NiPd₅Si₃ [I4̄m2], under uniaxial strain of -0.5% in the [100] direction / SevenNet-l3i5 (machine-learned potential) / average volume per atom 15 Å3/atom
SeO2Cl2 [Fdd2] / HSE06+D3(BJ) / average volume per atom 23 Å3/atom
CaSn₂Bi₂ [R3̄m] / r2SCAN / average volume per atom 33 Å3/atom
Cd2Hg2ZnSe3S2 [Cm] / PET-OMat-S (machine-learned potential) / average volume per atom 27 Å3/atom
RuPdPt₆Ge₄ [Pm] / PBEsol / average volume per atom 15 Å3/atom
trigonal barium silicide [P3̄m1] / r2SCAN / average volume per atom 25 Å3/atom [experimental value: volume = 25.20 Å³/atom (diffraction)]
KClF6 [R-3m], -0.8% biaxial strain in the (11-20) plane / BLYP+D3 / average volume per atom 15 Å3/atom
Zr₂InN [P6₃/mmc], under uniaxial strain of +1% in the [0001] direction / PBEsol / average volume per atom 17 Å3/atom
Ge₃Si₂C [P3m1], P = 6 GPa / r2SCAN / average volume per atom 17 Å3/atom
MgHg₇S₄Se₄ [P3m1], biaxially strained by +2.4% in the (112̄0) plane / PET-OMat-S (machine-learned potential) / average volume per atom 29 Å3/atom
silver lanthanum double tungstate [I4̄], under uniaxial strain of +0.5% in the [110] direction / PBEsol / average volume per atom 14 Å3/atom
TaPtSi [F4̄3m] / r2SCAN+rVV10 / average volume per atom 18 Å3/atom
GeSi₃C₃ [R3m] / PBEsol / average volume per atom 12 Å3/atom
AgCu₃ [Pmmn] / EAM (force field) / average volume per atom 14 Å3/atom
Li₂HCl [R3̄m], biaxially strained by +1% in the (0001) plane / WC / average volume per atom 13 Å3/atom
stannite copper cadmium germanium selenide, biaxially strained by -2% in the (001) plane / PBEsol+D3(BJ) / average volume per atom 22 Å3/atom
CaAgS₂ [P4/mmm] / SevenNet-l3i5 (machine-learned potential) / average volume per atom 21 Å3/atom
potassium hexafluorobromate(V) [R3̄m] / SevenNet-l3i5 (machine-learned potential) / average volume per atom 17 Å3/atom
CaIn₂SiO₆ [Cc] / r2SCAN / average volume per atom 13 Å3/atom
ZrGe [Pnma] / optB86b-vdW / average volume per atom 19 Å3/atom
NaBa₂O₆Br [Fm3̄m] / PBEsol / average volume per atom 14 Å3/atom
Ca₅PdAg₄ [P4/mmm] / LDA / average volume per atom 22 Å3/atom
PtZn₈ [I4/mmm], biaxially strained by +1% in the (001) plane / MACE-MPA-0 (machine-learned potential) / average volume per atom 15 Å3/atom
BaCaRh₄In₂ [P2/m] / PBEsol / average volume per atom 24 Å3/atom